Computed values

Compound & Symmetry & Case & experiment & Theory & Remark & Result \\
\hline
MnS₆Te₂ & C2/m & - & - & HSEsol & - & largest local magnetic moment (spin contribution) 3.422 Bohr magnetons \\
monoclinic zirconia & P2₁/c & substitutional vanadium on the zirconium site, 1 out of 8 & - & HSE06 & doubtful: differences from other cells or methods may come from unequal k-meshes, smearings or other settings & largest local magnetic moment (spin contribution) 0.814 Bohr magnetons \\
CaMoO₆Sc₂ & R3 & - & - & r²SCAN & - & largest local magnetic moment (spin contribution) 1.266 Bohr magnetons \\
černýite (copper cadmium tin sulfide) & - & substitutional sodium on the tin site, 1 out of 4 & - & PBEsol & - & largest local magnetic moment (spin contribution) 0.052 Bohr magnetons \\
CaCu₃O₁₂Sn₄ & Im3̄ & - & - & r²SCAN & - & largest local magnetic moment (spin contribution) 0.675 Bohr magnetons \\
GeNiO₃ & R3̄ & - & - & HSE06 & - & largest local magnetic moment (spin contribution) 1.746 Bohr magnetons \\
MnBiO4 & I41/amd & (110) surface, 5.1 Å film & - & r2SCAN+rVV10 & - & largest local magnetic moment (spin contribution) 1.519 Bohr magnetons \\
As₂FeLiO₇ & C2 & - & ordered moment = 4.28 μB (for Fe, incommensurate spiral structure, neutron powder diffraction) & r²SCAN & - & largest local magnetic moment (spin contribution) 4.167 Bohr magnetons \\
ordered In₀.₅Ga₀.₅P & P3m1 & neutral indium vacancy, cell size N_atoms = 36 & - & PBE0 & - & largest local magnetic moment (spin contribution) 0.131 Bohr magnetons \\
α-SrSiO3 & C2/c & Nb substituting for Si (site 2 of 2), 1 in 6 & - & HSE06 & doubtful: two programs disagree under PBEsol & largest local magnetic moment (spin contribution) 0.457 Bohr magnetons \\
CoSb₂Sm & P4/nmm & - & - & PBEsol & - & largest local magnetic moment (spin contribution) 5.548 Bohr magnetons \\
potassium calcium chloride & Cmcm & neutral calcium vacancy, cell size N_atoms = 30 & - & LDA & doubtful: the cell, or its vacuum, may be too small for this result & largest local magnetic moment (spin contribution) 0.468 Bohr magnetons \\
CaCu₃Ge₄O₁₂ & Im3̄ & - & ordered moment = 1.1 μB (polycrystal, for Cu, 5 K, SQUID saturation magnetization per Cu) & r2SCAN+rVV10 & - & largest local magnetic moment (spin contribution) 0.685 Bohr magnetons \\
Cu2NiO3 & Pmmn & (010) surface, 9.3 Å film & - & PBEsol & not the ground state; doubtful & largest local magnetic moment (spin contribution) 0.743 Bohr magnetons \\
Mg4NiO5 & C2/m & (100) surface, 4.3 Å film & - & vdW-DF2 & - & largest local magnetic moment (spin contribution) 0.885 Bohr magnetons \\
GdH2O2Cl & P21/m & - & - & PBEsol+U & - & largest local magnetic moment (spin contribution) 6.854 Bohr magnetons \\
S₇SeVW₃ & P3m1 & - & - & HISS & - & largest local magnetic moment (spin contribution) 1.186 Bohr magnetons \\
Br₆Rb₂Re(110) surface & Fm3̄m & 11.1 Å thick film & - & optPBE-vdW & not the ground state & largest local magnetic moment (spin contribution) 2.345 Bohr magnetons \\
AgO₆V₂(100) surface & P1̄ & 10.4 Å thick film & - & PBEsol+SOC & doubtful & largest local magnetic moment (spin contribution) 0.190 Bohr magnetons; largest single-atom μ_orb (magnitude) 0.052 Bohr magnetons \\
ordered In₀.₆₂₅Al₀.₃₇₅P₀.₈₇₅As₀.₁₂₅ & R3m & neutral indium vacancy (site 2 of 5), cell size N_atoms = 64 & - & PBEsol & - & largest local magnetic moment (spin contribution) 0.352 Bohr magnetons \\
Ba2YOsO6 & Fm-3m & Hf substituting for Y, 1 in 4 & - & r²SCAN & not the ground state; doubtful: differences from other cells or methods may come from unequal k-meshes, smearings or other settings & largest local magnetic moment (spin contribution) 1.355 Bohr magnetons \\
CrISe & Pmmn & two-dimensional structure, number of layers: 3 & - & r2SCAN+rVV10 & - & largest local magnetic moment (spin contribution) 3.059 Bohr magnetons \\
Ag₂S₃Si & P2₁/c & substitutional platinum on the silver site (4-fold site), dopant: Pt, 12.5% & - & PBEsol & doubtful: this method may have relaxed the cell to another structure than the given one & largest local magnetic moment (spin contribution) 0.146 Bohr magnetons \\
F₆MoV & R3̄ & - & - & r2SCAN-L & - & largest local magnetic moment (spin contribution) 2.523 Bohr magnetons \\